Crystal	Space group	experiment	Theory	Result
chalcopyrite CuInS2	I-42d, tetragonal	formation enthalpy = -221.7 kJ/mol	PET-OMAD-S+D3(BJ) (machine-learned potential)	ΔEf -0.6 eV atom⁻¹
Y3TlZnAs2P2	Cmm2, orthorhombic	-	rev-vdW-DF2	electron band mass 0.72 mₑ